First-principles data

Formula & Symmetry & Case & Functional & Remark & Result & experimental value \\
\hline
ScPtPdIn intermetallic & #216 & (110) surface, d$_{slab}$ = 4.6 Å & PBEsol+DMFT & - & largest persistent d-electron local moment in the paramagnet 0.000 μ_B; largest unscreened (instantaneous) d-shell local moment 0.693 μ_B; effective mass enhancement 1.004 & - \\
Ag$_3$TeS$_3$ & #11 & neutral tellurium-on-silver antisite defect (TeAg) (5-fold site), 28-atom supercell, referenced to the pure elements & PET-MAD-S 1.6 (machine-learned potential) & - & formation energy E$_f$ 0.78 eV & - \\
TeSe3O & P1 & I substituting for Se (site 4 of 6), 1 in 18 & AM05 & - & total spin magnetic moment of the cell 1.001 μ_B; largest local magnetic moment (spin contribution) 0.254 μ_B & - \\
Pd$_9$CuSn$_2$ intermetallic & #123 & silver dopant on a palladium site (AgPd) (site 1 of 4), substituted fraction x = 1/18 & r2SCAN & - & a 4.001 Å; lattice constant c 11.62 Å; average nearest-neighbor distance at the 12-coordinate dopant site 2.767 Å; relative change in volume per atom 0.619 % & - \\
Ga$_2$CuAsTe$_2$ & #119 & (100) surface, d$_{slab}$ = 6.2 Å & PBEsol & - & surface energy per unit area 0.53 J m-2 & - \\
niobium diarsenide & #12 & (110) surface, d$_{slab}$ = 9.3 Å & r2SCAN & - & surface energy per unit area 1.38 J m-2 & - \\
niobium rhodium phosphide NbRhP & #62 & - & r2SCAN & - & atomic volume 14.2 Å^3/atom & - \\
tetragonal perovskite strontium hafnate & - & rhodium dopant on a strontium site (RhSr), substituted fraction x = 1/6 & PBEsol & - & energy of substitution 9.17 eV & - \\
Zr2TiN & P63/mmc & (11-20) surface, 7.9 Å film & PBEsol & - & work function φ 3.16 eV & - \\
Ga3Al2BAs6 & P3m1 & neutral As vacancy (site 2 of 6), 48-atom cell, from the pure elements & r2SCAN & doubtful & formation energy E$_f$ 4.16 eV & - \\
ZrBr$_2$Cl & #38 & neutral vacant bromine site (VBr) (site 2 of 3), 32-atom supercell, referenced to the pure elements & r²SCAN+rVV10 & doubtful: it includes the strain energy of another functional's geometry & formation energy E$_f$ 4.21 eV & - \\
titanium zinc silicide Ti$_2$Zn$_5$Si & #55 & - & MACE-MPA-0 (machine-learned potential) & without LO-TO splitting & highest phonon wavenumber at q = 0 (without LO–TO splitting) 337 cm-1 & - \\
Sr$_2$RhGa$_6$ intermetallic & - & (10$\bar{1}$0) surface slab, ~10 Å thick, indexed on the ordered crystal's axes, outermost Ga replaced by Sn & PBEsol & - & work function φ 3.16 eV & - \\
BaN$_3$Cl & #11 & carbon dopant on a nitrogen site (CN) (3-fold site), substituted fraction x = 1/18 & DD-PBE0 & doubtful & computed maximum bandgap in the neighbourhood of the Fermi energy 3.496 eV & - \\
gamma-Nb4N3 & I4/mmm & Ce substituting for Nb (4-fold site), 12.5% Ce & optB88-vdW & - & DOS within ~0.4 eV of E$_F$ 0.672 states/eV per atom & - \\
Co$_4$AgAl$_5$ intermetallic & #123 & (110) surface, d$_{slab}$ = 8.0 Å & PBEsol & - & computed band-gap energy 0.00 eV & - \\
lithium yttrium copper phosphide LiYCu$_2$P$_2$ & - & (10$\bar{1}$0) surface slab, approximately 14 Å thick & PBEsol & - & work function φ 4.64 eV & - \\
TlAsSe3 & P21 & - & PBEsol & - & conduction-band effective mass 0.23 m0 & - \\
RbMgBi intermetallic & #129 & - & r2SCAN & - & conduction-band effective mass 0.10 m0 & - \\
Co$_{2}$NdB$_{2}$ & I4/mmm & - & TM & - & net magnetic moment μ 0.63 μB/atom & saturation moment per atom = 0.252 μB \\
rubidium iron selenide RbFeSe$_2$ & #15 & neutral vacant iron site (VFe), 32-atom supercell, referenced to the pure elements & r2SCAN & - & formation energy E$_f$ 3.33 eV & - \\
Ta$_3$Ni intermetallic & #223 & - & LDA & - & DOS within ~0.4 eV of E$_F$ 1.027 states/eV per atom & - \\
D024 Pd$_3$Ti & #194 & niobium dopant on a titanium site (NbTi) (site 1 of 2), substituted fraction x = 1/12 & LDA & - & DOS within ~0.4 eV of E$_F$ 0.586 states/eV per atom & - \\
scandium indium nitride ScIn$_2$N$_3$ & #71 & - & PBEsol & - & Hill-averaged shear modulus G$_H$ 105.2 GPa; polycrystalline Young's modulus (Hill) 266.2 GPa; Poisson's ratio (Voigt–Reuss–Hill average) 0.265; isotropic aggregate V$_P$ 6.757 km s⁻¹; transverse sound velocity v$_t$ of the polycrystalline aggregate 3.820 km s⁻¹; θ$_D$ from elastic constants 550.2 K & - \\
Co3CuAl2 & P3m1 & (11-20) surface, 7.8 Å film & PET-OMat-S (machine-learned potential) & - & surface energy per unit area 1.68 J m-2 & - \\
MgZnO2 & P4/nmm & - & HISS & - & computed minimum direct band gap 5.938 eV & MgZnO2 (alloy, P63mc): band gap = 4.5 eV (film) \\
Pd12Sn3Bi & P4/mmm & neutral Pd-on-Sn antisite (site 2 of 2), 32-atom cell & r2SCAN & - & DOS within ~0.4 eV of E$_F$ 0.556 states/eV per atom & - \\
CoPd$_5$Cu$_6$Sn$_4$ intermetallic & #69 & - & PBEsol & - & DOS within ~0.4 eV of E$_F$ 0.509 states/eV per atom; spin polarization ratio near the Fermi energy -16.41 %; maximum zone-centre vibrational frequency of the computational cell 227.0 cm-1; largest local magnetic moment (spin contribution) 1.087 μ_B; mixing energy relative to Co$_3$Cu$_3$Sn$_2$ and Pd$_3$Cu$_3$Sn$_2$ in the Pmmm structure 13.38 meV per atom & - \\
Mn$_2$La$_3$Sb$_3$O$_{14}$ & #166 & indium dopant on a manganese site (InMn) (8-fold site), substituted fraction x = 1/4 & optPBE-vdW & doubtful: the moment doesn't fit the electron count, so bands are partly filled on this k-mesh & total spin magnetic moment of the cell 15.55 μ_B; largest local magnetic moment (spin contribution) 4.436 μ_B & - \\
Ta2W2Mo & R-3m & V substituting for W, 1 in 14 & PBEsol & - & energy of substitution 0.23 eV & - \\
LaPSe & #62 & neutral vacant phosphorus site (VP), 24-atom supercell, referenced to the pure elements & r2SCAN & - & formation energy E$_f$ 1.00 eV & - \\
ordered Ge$_{0.4}$Si$_{0.6}$ & #15 & (100) surface, H-passivated thin film, t = 8.7 Å & r2SCAN & - & CBM depth below vacuum 3.34 eV & - \\